Computed values

* spinel MnCr2O4: PBEsol volume 10.3 Å³/atom; vs experimental value: volume = 10.72 Å³/atom (diffraction)
* ordered In0.5Ga1.5O3 (space group Cm, monoclinic), under biaxial strain of -3% in the (010) plane: r2SCAN (remark: doubtful) hole conductivity effective mass (directional harmonic mean) 0.941 m_0
* Ba2LaRuO6 (space group P-1, triclinic), +2% uniaxial strain parallel to [100]: WC net magnetic moment μ 0.30 μB/atom
* cubic CdTe (space group F-43m, cubic), +2.4% uniaxial strain parallel to [001]: PET-OMat-S+D3(BJ) (machine-learned potential) (remark: without LO-TO splitting) highest phonon wavenumber at q = 0 (without LO–TO splitting) 142 cm⁻¹; vs experimental value: unstrained CdTe (F-43m): highest zone-centre phonon = 141 cm⁻¹ (Raman scattering)